Calculated properties

With DFT (r2SCAN), we obtain for NaIn₂GaI₄ [P2/m] a volume of 39 Å^3/atom.
With MACE-MPA-0 (machine-learned potential), we obtain for Mn₂PtIn₃ [P4/mmm] a bulk modulus of 76 GPa.
Calculations on Ge₃Cl₂Br₄ [P3̄m1] (+3.6% biaxial strain in the (0001) plane) with DFT (LDA) yield a directional harmonic mean hole mass ⟨1/m_h*⟩⁻¹ of 1.300 m_0.
With MACE-MPA-0 (machine-learned potential), we obtain for stannite-type Cu₂MnSnS₄ (-0.5% uniaxial strain along [001]) a total energy per atom referenced to zero strain of 0.054 meV per atom and an axial stress under uniaxial loading (tensile positive) of -0.174 GPa.
Calculations on BaNa₄Y₄ [I4/mmm] with SevenNet-0 (machine-learned potential) yield a volume of 36 Å^3/atom.
Calculations on Au₆Sn₅ [C2/c] (+0.75% biaxial strain in the (001) plane) with DFT (r2SCAN) yield a lattice constant a of 12.23 angstrom, a b of 7.757 angstrom, a unit-cell parameter c of 10.57 angstrom, a ρ of 11.84 g/cc, an average nearest-neighbor distance ⟨d_NN⟩ of 2.790 angstrom and a shortest Sn–neighbor distance in the first coordination shell of 2.750 angstrom.
With hybrid DFT (HSE06), we obtain for CoIn₂GeO₆ [R3] a magnetization M of 0.3 Bohr magnetons per atom.
With DFT-PBEsol, we obtain for AgInSeTe [R3m] a density of states within about 0.2 eV of the Fermi energy of 0.276 states/eV per atom.
Calculations on TaCo₂Al [Fm3̄m] (-1% biaxial strain in the (001) plane) with DFT (r2SCAN) yield a magnetization M of 0.5 Bohr magnetons per atom. In experiments on unstrained TaCo2Al (Fm-3m), the saturation moment per atom is 0.375 μB.
With DFT (LDA), we obtain for Ca6AlGaO2 [Fm-3m] (remark: doubtful: it includes the strain energy of another functional's geometry) a formation enthalpy of -1.6 eV atom⁻¹.
Calculations on La2NiSn [Pnma] with DFT-PBEsol yield a volume of 27 Å^3/atom.
With DFT (LDA), we obtain for Bi₂GaSbTe₆ [Pm] (Pm order with 30% unlike pairs) a density of states within about 0.4 eV of the Fermi energy of 0.244 states/eV per atom.
Calculations on FeIr6Cu [P4/mmm] with DFT (LDA) (remark: doubtful) yield a bulk modulus of 362 GPa.
With SCAN+rVV10, we obtain for ordered Sn₀.₅Ge₀.₅Se [C2] an energy per atom referenced to the C2/m atomic arrangement of -8.153 meV per atom.
Calculations on Y₃Ir [Cmcm] (at 4 GPa) with DFT (r2SCAN) yield a density of states within about 0.2 eV of the Fermi energy of 0.932 states/eV per atom.
Calculations on Sc2ZnGeO5 [P3m1] with rev-vdW-DF2 yield a directional harmonic mean hole mass ⟨1/m_h*⟩⁻¹ of 2.068 m_0 and a median of the optical transition energies of 6.061 eV.
With DFT-PBEsol, we obtain for Fr₂AsOF₅ [I4mm] (remark: doubtful: the cell isn't fully relaxed) an electron band mass of 0.75 m_0.
Calculations on Mn₃Co₄Sn₂ [P3̄m1] with PET-OMat-S (machine-learned potential) yield an elastic stiffness coefficient c44 of 55.45 GPa, a polycrystalline Poisson's ratio ν (Hill average) of 0.304, a longitudinal sound velocity v_l (polycrystalline) of 5.119 km/s, a v_t (polycrystal) of 2.714 km/s and a Θ_D (elastic) of 379.3 K.
Calculations on W₂Nb₂C₃ [C2/m] with DFT (r2SCAN) yield a density of states within about 0.2 eV of the Fermi energy of 0.399 states/eV per atom.
With rev-vdW-DF2, we obtain for OsSb₆O₁₂ [R3̄] (on the lattice of OsBi6O12) a computed band gap of 0.0 eV.
Calculations on Co₅In₂Ni [R3m] (+1% biaxial strain in the (10-10) plane) with DFT-PBEsol yield a density of states within about 0.2 eV of the Fermi energy of 1.080 states/eV per atom, a spin polarization near the Fermi level of -64.04 %, a largest single-site spin moment (m_max) of 1.862 μB, a total energy per atom referenced to zero strain of 1.714 meV per atom and an average in-plane normal stress (+ tensile, − compressive) of 2.021 GPa.
With DFT (r2SCAN), we obtain for NiAs-type AlAs (+1% biaxial strain in the (0001) plane) a volume of 18 Å^3/atom. When unstrained AlAs (F-43m) is measured, the volume is 22.67 Å³/atom (diffraction).
Calculations on Ti4InN3 [P63/mmc] with DFT-PBEsol yield a volume of 12 Å^3/atom.
With DFT (r2SCAN), we obtain for In₂Al₄N₃P₃ [Cm] a ρ of 3.970 g/cc, an average nearest-neighbor distance ⟨d_NN⟩ of 2.087 angstrom, a lattice constant a of 13.42 angstrom, a b of 3.574 angstrom, a unit-cell parameter c of 8.560 angstrom and a β (conventional cell) of 105.7 °.